Task: estimate the hybrid DFT (HSE06) result for trigonal HgMnTeO6 (P312).
Answer: theoretical band-gap energy 2.77 eV

Task: estimate the hybrid DFT (HSE06) result for rhombohedral AuInS2 (R-3m).
Answer: theoretical band-gap energy 1.82 eV

Q: What does hybrid DFT (HSE06) give for CrZrSbO6 (P42nm)?
A: The theoretical band-gap energy is 4.26 eV.

Task: estimate the hybrid DFT (HSE06) result for orthorhombic Gd4GeO8 (Pnma).
Answer: theoretical band-gap energy 4.94 eV

Task: estimate the hybrid DFT (HSE06) result for rhombohedral Li4SnSb2 (R-3m).
Answer: theoretical band-gap energy 0.80 eV

Task: estimate the hybrid DFT (HSE06) result for tetragonal BaBi2Nb2O9 (BBN) (I4/mmm).
Answer: theoretical band-gap energy 2.84 eV
Measurements on it find a band gap of 3.2 eV (powder, UV-visible absorption).

Task: estimate the hybrid DFT (HSE06) result for monoclinic Mn6O11F (C2).
Answer: theoretical band-gap energy 0.00 eV

Task: estimate the hybrid DFT (HSE06) result for CaAu(SeO3)2 (C2/c).
Answer: theoretical band-gap energy 2.33 eV

Task: estimate the hybrid DFT (HSE06) result for monoclinic NaMn5Se8 (Cm).
Answer: theoretical band-gap energy 0.00 eV

Task: estimate the hybrid DFT (HSE06) result for orthorhombic Bi2SnO5 (Pnma).
Answer: theoretical band-gap energy 2.55 eV

Task: estimate the hybrid DFT (HSE06) result for monoclinic Ni4Co2PdSe12 (C2/m).
Answer: theoretical band-gap energy 0.00 eV

Q: What does hybrid DFT (HSE06) give for NiMnPdS4 (Imma)?
A: The theoretical band-gap energy is 0.00 eV.